Computed values

We ran r2SCAN meta-GGA on In7GaAs4Bi4 (space group Pm, No. 6) (under uniaxial strain of -0.5% in the [010] direction) and found that its energy difference ΔE with respect to the unstrained lattice is 0.136 meV atom⁻¹ and its σ_uniaxial (tensile > 0) is -0.264 GPa. When gold manganese telluride (Au4MnTe4) (space group I-42m, No. 121) is calculated with HSE06 hybrid DFT, the ΔHf is -0.16 eV per atom. We ran PBEsol+SOC on intermetallic NiAu (space group R-3m, No. 166) (in the PtAu lattice) and found that its calculated bandgap energy is 0.00 eV. We ran r2SCAN meta-GGA on Cr3Si-type Nb3Si (under biaxial strain of +1.2% in the (111) plane) and found that its average volume per atom is 16.7 Å3/atom. In the lab, unstrained Nb3Si (Pm-3m) shows a volume of 18.79 Å³/atom (diffraction).